PBEsol gives tetragonal VGeO4 (I41md, No. 109) a compression modulus of 238 GPa.

rigid-ion Morse (force field) predicts that orthorhombic Ca2ZnO3 (Cmc21, No. 36) has a compression modulus of 99 GPa.

rVV10 gives monoclinic TaMo2S6 (Cm, No. 8) a compression modulus of 57 GPa.

PET-OMat-S (machine-learned potential) predicts that Zr3TiCo2Ge2 (Pm) has a compression modulus of 134 GPa.

PET-OMAD-S (machine-learned potential) predicts that tetragonal Ti2PdGe2 (P4/mbm, No. 127) has a compression modulus of 138 GPa.

EAM (force field) predicts that orthorhombic TaW2Mo (Immm, No. 71) has a compression modulus of 259 GPa.

PET-OMat-S (machine-learned potential) predicts that tetragonal MgPt2Al (I4/mmm, No. 139) has a compression modulus of 156 GPa.

MACE-MPA-0 (machine-learned potential) gives cubic Ta3Pd (Pm-3n, No. 223) a compression modulus of 213 GPa.

HSE06 gives tetragonal Cs2AlF5 (P4/mmm, No. 123) a compression modulus of 26 GPa.

PBEsol gives θ-TaN a compression modulus of 364 GPa. Measurements on it find a bulk modulus of 351 GPa (powder, in situ high-pressure X-ray diffraction).

SevenNet-l3i5+D3(BJ) (machine-learned potential) gives Sn3SiGe2N8 (Cm) a compression modulus of 203 GPa.

SevenNet-l3i5 (machine-learned potential) gives trigonal Fe6Co5Ni (P-3m1, No. 164) a compression modulus of 263 GPa.

PBEsol gives tetragonal HfZrBi (I4mm, No. 107) a compression modulus of 109 GPa.

MACE-MPA-0 (machine-learned potential) gives tetragonal MnCo3Ni4Al8 (I4/mmm, No. 139) a compression modulus of 164 GPa.

PBEsol gives monoclinic LaTaO4 (C2/c, No. 15) a compression modulus of 144 GPa.

PBEsol gives orthorhombic Mg3Au2In (Pmc21, No. 26) a compression modulus of 61 GPa.

r2SCAN gives LaCu3 (P63/mmc) a compression modulus of 75 GPa.

PBEsol predicts that orthorhombic TiIrRhAl (Imm2, No. 44) has a compression modulus of 234 GPa.

MACE-MPA-0 (machine-learned potential) predicts that tetragonal HfTi4N5 (I4/mmm, No. 139) has a compression modulus of 248 GPa.

PET-MAD-S 1.6 (machine-learned potential) gives cubic In3Se4 (Fd-3m, No. 227) a compression modulus of 53 GPa.

PBEsol predicts that NaSrAs (F-43m) has a compression modulus of 31 GPa.

PBEsol gives tetragonal AgAlSiSe4 (I-4, No. 82) a compression modulus of 38 GPa.

PBEsol gives TiRuRhZn (P4mm) a compression modulus of 215 GPa.

PBEsol gives tetragonal CsZnAs (P4/nmm, No. 129) a compression modulus of 18 GPa.

PBEsol predicts that tetragonal CsLiMgS2 (I-4m2, No. 119) has a compression modulus of 28 GPa.

SevenNet-l3i5 (machine-learned potential) predicts that RuPd3Ni2 (P2/m) has a compression modulus of 188 GPa.

SOGGA11 gives monoclinic CsRbK2Pt2Te4 (C2, No. 5) a compression modulus of 15 GPa.

EAM (force field) gives orthorhombic Fe6Co5NiPt2 (Amm2, No. 38) a compression modulus of 205 GPa.

r2SCAN predicts that NaLiBeGeSe4 (I-4) has a compression modulus of 38 GPa.

PBEsol gives Ti2GaC (R3m) a compression modulus of 149 GPa.

SevenNet-l3i5 (machine-learned potential) gives tetragonal TiNi12Sb3 (P4/mmm, No. 123) a compression modulus of 176 GPa.

PET-OMat-S (machine-learned potential) gives tetragonal Hf4Fe2PdPtSb4 (I-4, No. 82) a compression modulus of 136 GPa.